Simulation summary

r2SCAN run on ZnB2O4 (I-4) finished: calculated band gap = 5.60 eV
r²SCAN+rVV10 run on ZnGaSbTe (Pmn21) finished: bulk modulus = 53 GPa
r²SCAN+rVV10 run on InCaTe₂ (P4/mmm) finished: bulk modulus = 44 GPa
r2SCAN run on Co₇GeSi₁₇ (P2₁/m) finished: bulk modulus = 163 GPa
r²SCAN+rVV10, against HSE06's band edges run on irarsite (IrAsS) (P213), Ge on As's site finished: defect's acceptor level, above the valence-band top = 0.21 eV, defect's deepest level, from the nearer band edge = 0.21 eV, peak energy of the acceptor's emission = 2.15 eV, defect's classical barrier to capture = 15.00 eV
r²SCAN+rVV10 run on Nb₂Sr₃O₈ (R-3m) finished: density = 4.77 g/cm³, energy above competing phases = 79 meV/atom, cohesive energy = 6.42 eV/atom
r2SCAN run on Zr₃Sc₅N₈ (R-3m) finished: calculated band gap = 0.00 eV
r2SCAN run on W₃Ti₂RbN₆ (P-6m2) finished: volume = 10.9 Å³ per atom
r²SCAN+rVV10 run on La₅Se₄S₄(101) slab (I-4) finished: surface energy = 0.62 J/m²
r²SCAN+U+rVV10 run on Co₅Te₃O₁₂ (P3) finished: exfoliation energy = 20.0 meV/Å²
r²SCAN+U run on VBO₄ (P3₁21) finished: volume = 11.8 Å³ per atom
vdW-DF3-opt2 run on vulcanite copper(II) telluride (Pmmn) finished: volume = 22.5 Å³ per atom; vs measured: volume = 22.45 Å³/atom (diffraction)
r²SCAN+rVV10 run on MgLiCs₂AsTe (P2₁/m) finished: formation energy = -1.03 eV per atom
HSE06 run on Cs₂AsP₂ (Fmmm) finished: calculated least direct gap = 1.27 eV, calculated band gap with spin-orbit coupling = 1.06 eV
r2SCAN run on Mg2ZnO3 (Cmcm) finished: magnetic moment = 0.00 μB per atom
r²SCAN+rVV10 run on CdAg₂GeTe₃Se (Cm) finished: magnetic moment = 0.00 μB per atom